DFT-PBEsol gives Ta3NiC4 (space group Immm, no. 71) an average volume per atom of 10.2 Å³ per atom. PET-OMat-S (machine-learned potential) predicts that TaNbV2N4 (space group Pm, no. 6) has an average volume per atom of 9.9 Å³ per atom. DFT-PBE gives CaMnN2 (space group P6_3/mmc, no. 194) an average volume per atom of 10.9 Å³ per atom. DFT-PBE predicts that TaNbP2 (space group Imm2) (+2.25% uniaxial strain along [010]) has an average volume per atom of 16.1 Å³ per atom. GFN1-xTB (tight binding) gives AlB7N8 (space group Imm2, no. 44) (remark: doubtful: it relaxed to a cell whose proportions differ from the given one's by over 8%) an average volume per atom of 10.8 Å³ per atom. PET-OMat-S (machine-learned potential) gives CdZnS2 (space group R3m, no. 160) (-1.6% uniaxial strain along [0001]) an average volume per atom of 22.9 Å³ per atom. rigid-ion Morse (force field) gives Ca2TiSnO6 (space group P4/mmm, no. 123) an average volume per atom of 12.2 Å³ per atom. PBE+D3(BJ) predicts that InGaPSb (space group Pmm2, no. 25) (-1% biaxial strain in the (001) plane) has an average volume per atom of 26.8 Å³ per atom. r²SCAN+D3(BJ) predicts that SnSSe (space group P3m1) (P3m1 order with 20% unlike pairs) has an average volume per atom of 24.6 Å³ per atom. As measured, LiBGeO4 (I-4) has a volume of 9.99 Å³/atom (diffraction). SevenNet-0 (machine-learned potential) gives LiBGeO4 (space group I-4, no. 82) an average volume per atom of 10.4 Å³ per atom. DFT-PBEsol gives Fe3N4 (space group Fd-3m, no. 227) an average volume per atom of 8.6 Å³ per atom. DFT-PBEsol predicts that Sb2AlFeO6 (space group Pmm2, no. 25) (remark: not the ground state) has an average volume per atom of 12.1 Å³ per atom.